Simulation summary

Q: What does rigid-ion Morse (force field) give for tetragonal BaSrZr2O6 (P4/mmm, no. 123) (+0.75% biaxial strain parallel to (001))?
A: The E(ε) − E(0) is 2.120 meV/atom and the mean biaxial stress (tension positive) is 3.070 GPa.

Q: What does PBEsol give for monoclinic Ge3Si3N8 (C2, no. 5) (-1.6% biaxial strain parallel to (001))?
A: The calculated bandgap energy is 3.0 eV.

Q: What does SCAN give for PrHg2 (P6/mmm) (remark: not the ground state; doubtful: it relaxed to a cell whose proportions differ from the given one's by over 8%)?
A: The mean atomic volume is 25 Å³/atom.

Q: What does HSE06@PBE give for coesite (SiO2) (-1.5% biaxial strain parallel to (001))?
A: The calculated bandgap energy is 7.7 eV.
In the lab, unstrained SiO2 (quartz, P3121) shows a band gap of 9.0 eV (approximate).

Task: estimate the PBEsol result for CoTi (Pm-3m) (on the lattice of CoFe) (remark: doubtful; without LO-TO splitting).
Answer: maximum zone-center phonon frequency (no LO-TO splitting) 298 1/cm

Task: estimate the SevenNet-0 (machine-learned potential) result for hexagonal Ta5NbC6 (P-6, no. 174).
Answer: mean atomic volume 12 Å³/atom

Q: What does LDA give for trigonal Ge2Al2Te5 (P-3m1, no. 164) (under biaxial strain of +2.4% in the (0001) plane, other dimensions fixed)?
A: The E(ε) − E(0) is 10.69 meV/atom and the mean biaxial stress (tension positive) is 2.651 GPa.

Task: estimate the PBEsol result for orthorhombic Zn2AgBiO4 (Pmc21, no. 26) (+3% biaxial strain parallel to (001)).
Answer: maximum distance from O to its first-shell neighbors 2.159 angstrom and strain along the (001) plane normal -1.872 %

Task: estimate the vdW-DF2 result for CaSrO4 (I422) (-1.5% uniaxial strain along [001]).
Answer: mean atomic volume 13 Å³/atom

Q: What does PBEsol give for orthorhombic Mn2FeNi9 (Cmmm, no. 65) (-1% biaxial strain parallel to (001))?
A: The cell length a is 4.899 angstrom, the cell parameter along the b axis is 14.71 angstrom, the length of lattice vector c is 3.545 angstrom, the density ρ is 9.025 g cm⁻³, the nearest-neighbor distance averaged over all atoms is 2.436 angstrom and the shortest Ni–X distance (X in the first shell) is 2.425 angstrom.

Q: What does EAM (force field) give for Fe14CoNi (Cmmm) (remark: without LO-TO splitting)?
A: The maximum zone-center phonon frequency (no LO-TO splitting) is 319 1/cm.

Q: What does LDA give for tetragonal Pb2ScTaO6 (P4/mmm, no. 123) (remark: without LO-TO splitting)?
A: The maximum zone-center phonon frequency (no LO-TO splitting) is 791 1/cm.
In the lab, Pb2ScTaO6 (Fm-3m) shows a highest zone-centre phonon of 830 cm⁻¹ (Raman scattering).